Computed values

Mo2BiAgO8 (space group I-4) by r²SCAN → electronic dielectric constant 5.51, phonon contribution to the static permittivity 61.6, refr. index 2.35, birefringence Δn 0.108, R (below Eg) 0.162, electronic polarizability αe 23.0 Å³ per formula unit
Na3Sr(CO3)(PO4) (space group P21) by HSE06 → electronic dielectric constant 2.37, refr. index 1.54, birefringence Δn 0.038, R (below Eg) 0.045, electronic polarizability αe 12.3 Å³ per formula unit [experimental value: refractive index 1.564 (crawfordite, at 589 nm, middle principal value, natural sample, about 0.81 Sr per formula)]
half-Heusler TiIrAs (space group F-43m) by r²SCAN → electronic dielectric constant 16.9, phonon contribution to the static permittivity 7.24, refr. index 4.11, birefringence Δn 0.000, R (below Eg) 0.371, electronic polarizability αe 10.3 Å³ per formula unit
CrNdS3 (space group Pnma) by r²SCAN and PBEsol+U → electronic dielectric constant 12.0, phonon contribution to the static permittivity 9.00, refr. index 3.47, birefringence Δn 0.361, R (below Eg) 0.305, electronic polarizability αe 18.0 Å³ per formula unit
V5MnO12 (space group C2) by HSE06 → electronic dielectric constant 6.73, refr. index 2.59, birefringence Δn 0.465, R (below Eg) 0.197, electronic polarizability αe 38.6 Å³ per formula unit
spinel tricobalt tetrasulfide by r²SCAN and HSE06 → electronic dielectric constant 11.5, phonon contribution to the static permittivity 1.17, refr. index 3.39, birefringence Δn 0.000, R (below Eg) 0.296, electronic polarizability αe 19.6 Å³ per formula unit
Ba4KSb3O (space group I4/mcm) by r²SCAN and r²SCAN+rVV10 → electronic dielectric constant 6.95, phonon contribution to the static permittivity 7.77, refr. index 2.64, birefringence Δn 0.029, R (below Eg) 0.202, electronic polarizability αe 51.3 Å³ per formula unit
Zn2GeSiN4 (space group I-4) by HSE06 → electronic dielectric constant 4.91, refr. index 2.21, birefringence Δn 0.007, R (below Eg) 0.143, electronic polarizability αe 11.6 Å³ per formula unit
AuAgBaGeS4 (space group C2) by HSE06 → electronic dielectric constant 5.81, refr. index 2.41, birefringence Δn 0.204, R (below Eg) 0.171, electronic polarizability αe 28.2 Å³ per formula unit
Mo2WSe6 (space group P3m1) by HSE06 → electronic dielectric constant 11.6, refr. index 3.40, birefringence Δn 1.477, R (below Eg) 0.297, electronic polarizability αe 35.6 Å³ per formula unit
Ni2In-type strontium fluoride by HSE06 → electronic dielectric constant 2.34, refr. index 1.53, birefringence Δn 0.043, R (below Eg) 0.044, electronic polarizability αe 3.09 Å³ per formula unit [experimental value: SrF2 (Fm-3m): refractive index 1.438 (at 538 nm); SrF2 (fluorite, Fm-3m): electronic permittivity 2.07 (80 K)]
Sc7V9O24 (space group P1) by r²SCAN+U and HSE06 → electronic dielectric constant 4.49, phonon contribution to the static permittivity 9.74, refr. index 2.12, birefringence Δn 0.030, R (below Eg) 0.129, electronic polarizability αe 56.8 Å³ per formula unit
aluminium niobate (space group Pbcn) by HSE06 → electronic dielectric constant 4.69, refr. index 2.16, birefringence Δn 0.141, R (below Eg) 0.135, electronic polarizability αe 7.92 Å³ per formula unit
ruarsite (RuAsS) by HSE06 → electronic dielectric constant 15.6, refr. index 3.95, birefringence Δn 0.186, R (below Eg) 0.355, electronic polarizability αe 9.65 Å³ per formula unit
pyrochlore indium germanate by HSE06 → electronic dielectric constant 4.08, refr. index 2.02, birefringence Δn 0.000, R (below Eg) 0.114, electronic polarizability αe 14.0 Å³ per formula unit
Cs3BAs2 (space group C2/c) by r²SCAN and r²SCAN+rVV10 → electronic dielectric constant 4.47, phonon contribution to the static permittivity 3.83, refr. index 2.11, birefringence Δn 0.399, R (below Eg) 0.128, electronic polarizability αe 29.4 Å³ per formula unit
ZnCdS2 (space group Pna21) by HSE06 → electronic dielectric constant 5.13, refr. index 2.27, birefringence Δn 0.027, R (below Eg) 0.150, electronic polarizability αe 12.3 Å³ per formula unit
Ba4WN4Cl2 (space group P21/m) by r²SCAN and r²SCAN+rVV10 → electronic dielectric constant 4.05, phonon contribution to the static permittivity 8.17, refr. index 2.01, birefringence Δn 0.103, R (below Eg) 0.113, electronic polarizability αe 32.8 Å³ per formula unit
KNiP3O9 (space group R3) by r²SCAN+U and HSE06 → electronic dielectric constant 2.30, phonon contribution to the static permittivity 2.35, refr. index 1.52, birefringence Δn 0.002, R (below Eg) 0.042, electronic polarizability αe 14.9 Å³ per formula unit
FeInB2O6 (space group R-3) by HSE06 → electronic dielectric constant 3.78, refr. index 1.94, birefringence Δn 0.109, R (below Eg) 0.103, electronic polarizability αe 11.2 Å³ per formula unit
V2ZnSrO7 (space group P21/c) by r²SCAN → electronic dielectric constant 3.85, phonon contribution to the static permittivity 6.27, refr. index 1.96, birefringence Δn 0.067, R (below Eg) 0.105, electronic polarizability αe 17.1 Å³ per formula unit
CuGeON (space group Pmc21) by r²SCAN → electronic dielectric constant 5.14, phonon contribution to the static permittivity 2.99, refr. index 2.27, birefringence Δn 0.292, R (below Eg) 0.150, electronic polarizability αe 7.30 Å³ per formula unit
phenacite-type lithium tungsten oxide by r²SCAN → electronic dielectric constant 2.70, phonon contribution to the static permittivity 2.26, refr. index 1.64, birefringence Δn 0.002, R (below Eg) 0.059, electronic polarizability αe 8.15 Å³ per formula unit [experimental value: refractive index 1.658 (powder, at 589 nm, in the basal plane, grain immersion)]
CrBiSr2O6 (space group C2/m) by HSE06 → electronic dielectric constant 4.74, refr. index 2.18, birefringence Δn 0.031, R (below Eg) 0.137, electronic polarizability αe 17.3 Å³ per formula unit